DFT results

According to SevenNet-0 (machine-learned potential), the (010) surface of Ba2LaTaO6 [C2/m] (6.1 Å film) has a surface energy of 0.81 J/m2. At the PBEsol+D3(BJ) level, the (110) surface of chalcopyrite MgSiAs2 (thickness t = 6.3 Å) shows a calculated smallest direct gap of 0.374 eV. Experimentally, bulk MgSiAs2 (I-42d) has a band gap of 1.83 eV. At the MS2 level, a slab model of the (0001) surface of Zn (thickness ≈ 7 Å, Hg substituted for the outermost Zn) shows a work function of 3.72 eV. At the DFT (r2SCAN) level, Li2In2Ta3NbN8 [C222] (remark: doubtful: it includes the strain energy of another functional's geometry) shows an energy of mixing from LiInTa2N4 and LiInNb2N4 in the I-4m2 structure of -12.10 meV/atom. According to WC, LiNbO3-type LiTaO3 has a formation energy of -2.93 eV/atom. Experimentally, LiTaO3 (R3c) has a formation enthalpy of -1419.2 kJ/mol (hexagonal, 298 K). At the DFT (r2SCAN) level, the (001) surface of bcc Fe [Im-3m] (thickness t = 11.3 Å) shows a magnetic moment of 2.77 μB/atom. According to vdW-DF-C09, ZrMoTe8 [P422] has a density of states within about 0.2 eV of the Fermi level of 0.305 states/eV per atom. According to optB86b-vdW, the point defect Hf_Sc in ScSn2 [I41/amd] (25% Hf-doped) has a density of states within about 0.4 eV of the Fermi level of 0.435 states/eV per atom. According to r2SCAN+SOC, the (100) surface of Ru3Pt [Imm2] (thickness t = 8.1 Å) has a work function of 4.76 eV. At the RPBE level, ordered K0.25Rb0.75CdCl3 [Im-3m] (remark: doubtful: it includes the strain energy of another functional's geometry) shows a formation energy of -1.39 eV/atom. At the DFT (PBE) level, the (110) surface of Ta [Im-3m] (thickness t = 4.7 Å) shows a work function of 4.59 eV. Experiment gives it a work function of 4.8 eV (bcc, single crystal, (110) face, thermionic emission). According to hybrid DFT (HSE06), the (010) surface of AlNbO4 [Pbcn] (thickness t = 11.3 Å) has a calculated smallest direct gap of 4.337 eV. At the DFT-LDA level, the (10-10) surface of ReRu [P-3m1] (thickness t = 7.1 Å) shows a density of states within about 0.2 eV of the Fermi level of 0.977 states/eV per atom. At the DFT-LDA level, the (100) surface of NiCo2Si6 [Immm] (thickness t = 7.5 Å) shows a calculated band gap of 0.00 eV. According to PET-OMAD-S (machine-learned potential), the (010) surface of Ga3As2Sb [Imm2] (thickness t = 12.6 Å) has a surface energy of 0.65 J/m2. At the PBE0@PBE level, ZrSi2N4 [P21/m] shows a calculated band gap of 3.99 eV. According to LAK, the point defect P_C (next to 4 Si) in WSiC2 [P3m1] (1 in every 16 substituted) has a density of states within about 0.4 eV of the Fermi level of 0.278 states/eV per atom. According to PET-OMAD-S (machine-learned potential), GaAlS3 [C2/m] has a formation energy of -0.88 eV/atom. According to PET-OMAD-S (machine-learned potential), the (110) surface of CuAu-type NaBi (thickness t = 12.0 Å) has a surface energy of 0.35 J/m2. According to HSE06@PBE, a two-dimensional crystal of BN [P-6m2] (2 layers thick) (remark: doubtful) has an electron affinity of 0.96 eV. Experimentally, BN (cubic, F-43m) has an electron affinity of -0.3 eV. At the DFT (r2SCAN) level, the neutral point defect V_Ba in ordered BaZr0.5Ti0.5O3 [Fm-3m] (40-atom supercell, elemental reference states) shows a formation energy of 9.69 eV. At the PBEsol+SOC level, a slab model of the (111) surface of Rb2S (thickness ≈ 9 Å, Na substituted for the outermost Rb) shows an electron affinity of 2.53 eV. According to MACE-MPA-0 (machine-learned potential), Fe2Ni3 [R-3m] has a shear modulus (Hill average) of 76.08 GPa, a Young's modulus (Hill average) of 199.5 GPa, a Poisson's ratio (Hill average) of 0.311, a longitudinal speed of sound in a polycrystal of 5.737 km/s, a transverse speed of sound in a polycrystal of 3.004 km/s and an elastic Debye temperature of 445.3 K. At the SevenNet-l3i5 (machine-learned potential) level, the (010) surface of ordered W0.6Mo0.4 [Fmmm] (thickness t = 6.7 Å) shows a surface energy of 2.83 J/m2.